1. D019 Mg<sub>3</sub>Y: r²SCAN 300 K lattice-scattering resistivity in the basal plane 30.31 μΩ·cm, phonon contribution to the c-axis resistivity at 300 K 33.07 μΩ·cm, e-ph coupling constant 0.362, conduction-electron mean free path at 300 K 5.728 nm
2. AgCaN (space group P4<sub>2</sub>/mmc): LDA theoretical band gap E<sub>g</sub> 0.31 eV
3. Cu<sub>3</sub>La<sub>6</sub>Ni (space group Amm2): PBEsol V/N 24.8 Å3/atom
4. AgAsGa<sub>2</sub>Te<sub>2</sub> (space group I-4m2): PBEsol formation energy from the elements -0.22 eV/atom
5. Ga<sub>2</sub>STe<sub>2</sub> (space group Imm2): HSE06 formation energy from the elements -0.52 eV/atom
6. Hf<sub>3</sub>Sn<sub>2</sub>TiZr<sub>2</sub> (space group Fmmm): r2SCAN+SOC N(E) within ~0.4 eV of E<sub>F</sub> 1.054 states/eV per atom, enthalpy of mixing ΔH<sub>mix</sub> from the I4/mmm end members Zr<sub>5</sub>TiSn<sub>2</sub> and Hf<sub>5</sub>TiSn<sub>2</sub> -0.282 meV/atom
7. CdTe<sub>5</sub>Zn<sub>4</sub> (space group P3m1): PBEsol single-crystal elastic constant C13 27.64 GPa, single-crystal elastic constant C33 94.96 GPa, single-crystal elastic constant C44 17.06 GPa, ν<sub>H</sub> 0.309, polycrystalline longitudinal elastic wave velocity v<sub>l</sub> 3.612 km s⁻¹, speed of sound (shear waves, polycrystal) 1.899 km s⁻¹
8. Ag<sub>2</sub>RuSc<sub>3</sub> (space group P4/mmm), +2% strain applied along the [001] axis: r²SCAN lowest zone-center optical phonon frequency (negative if imaginary) 74.98 cm⁻¹
9. Ni2CuZn (space group C2/m), on the lattice of Ir2CuZn: r²SCAN average distance from each atom to its closest neighbor 2.611 Å, mean Ni-site bond distance (CN = 12) 2.672 Å
10. FeSbV (space group P6<sub>3</sub>/mmc), +1.5% strain applied along the [1-100] axis: HISS (remark: doubtful) spin polarisation of the electronic states near the Fermi level 16.14 %, largest single-site spin moment (m<sub>max</sub>) 2.526 μ_B
11. GeBi4Te7 (space group P-3m1), +1.5% shear strain between [1-100] and [0001]: B3PW91 theoretical band gap E<sub>g</sub> 1.35 eV; vs experimental value: unstrained GeBi4Te7 (P-3m1): band gap 0.22 eV (0 K)
12. AgAuNa<sub>2</sub>Te<sub>2</sub> (space group P-6m2): HSE06 compression modulus 31 GPa
13. AlCa<sub>3</sub>O (space group Pm-3m): HSE06 N(E) within ~0.2 eV of E<sub>F</sub> 0.530 states/eV per atom
14. InAlAsSb (space group Pmm2), -1.2% biaxial strain in the (100) plane: PBEsol energy difference ΔE with respect to the unstrained lattice 2.993 meV/atom, avg. in-plane stress (+ = tension) -1.319 GPa
15. Sn2Cd2ZnTe5 (space group R3m): HSE06 theoretical band gap E<sub>g</sub> 1.04 eV
16. InGa3P3As (space group R3m): r²SCAN formation energy from the elements -0.44 eV/atom
17. BiNbTiV (space group I4/mmm), (100)-plane biaxial strain: +1%: HISS V/N 17.9 Å3/atom
18. AlGaInSc (space group Pmmm): HSE06 formation energy from the elements -0.42 eV/atom
19. CuRu<sub>2</sub>W (space group Pmmm): AM05 N(E) within ~0.2 eV of E<sub>F</sub> 0.545 states/eV per atom, mean Fermi velocity ⟨v<sub>F</sub>⟩ 3.601 10⁵ m/s
20. Cd<sub>2</sub>SiO<sub>4</sub> (cadmium orthosilicate) (space group I-42m): r²SCAN (remark: without LO-TO splitting) highest optical phonon frequency at Γ 905 cm⁻¹
21. scheelite-type BaMoO4 (space group I41/a): r²SCAN single-crystal elastic constant C33 86.84 GPa, single-crystal elastic constant C44 28.73 GPa, ν<sub>H</sub> 0.322, polycrystalline longitudinal elastic wave velocity v<sub>l</sub> 4.476 km s⁻¹, speed of sound (shear waves, polycrystal) 2.294 km s⁻¹, Debye characteristic temperature from elastic data 299.0 K; vs experimental value: Debye temperature 295 K (calorimetric, relaxation calorimetry at very low temperatures)
22. half-Heusler ZrCoSb (space group F-43m): GW (G0W0 from HSE06) theoretical band gap E<sub>g</sub> 1.45 eV
23. HfGe2N4 (space group I-42d): HSE06 theoretical band gap E<sub>g</sub> 3.79 eV
24. GaAl3P3Sb (space group Cm): PET-OMat-S (machine-learned potential) V/N 23.0 Å3/atom
25. Lu2PdAg (space group P4/mmm): HSE06 formation energy from the elements -0.69 eV/atom
26. AgAuPt<sub>2</sub>Zr<sub>8</sub> (space group I4/mmm): EAM (force field) (remark: without LO-TO splitting) highest optical phonon frequency at Γ 182 cm⁻¹
27. BiIn<sub>4</sub>Sb<sub>3</sub> (space group P-43m), +4.5% (001) biaxial strain, out-of-plane dimension fixed: LDA+SOC lowest zone-center optical phonon frequency (negative if imaginary) 37.40 cm⁻¹
28. CsS<sub>2</sub>Sc (space group P6<sub>3</sub>/mmc): mTASK CBM effective mass 0.74 m0
29. I<sub>5</sub>Li<sub>2</sub>Rb<sub>3</sub> (space group Immm): MACE-MPA-0 (machine-learned potential) lowest zone-center optical phonon frequency (negative if imaginary) -102.5 cm⁻¹
30. CuP<sub>3</sub>Si<sub>2</sub> (space group Imm2), (100)-plane biaxial strain: -1%: r²SCAN longest Cu bond length in the first coordination shell 2.249 Å, out-of-plane strain ε<sub>⊥</sub> for the (100) orientation 0.655 %
31. Si<sub>3</sub>Sn (space group P-6m2), +1% strain applied along the [0001] axis: mBEEF (remark: doubtful: the gap is so narrow that the bands may be crossed or inverted) theoretical direct gap E<sub>g</sub>,dir 0.143 eV
32. AgI<sub>6</sub>InNaY (space group R3), (0001)-plane biaxial strain: +2%: r²SCAN V/N 40.6 Å3/atom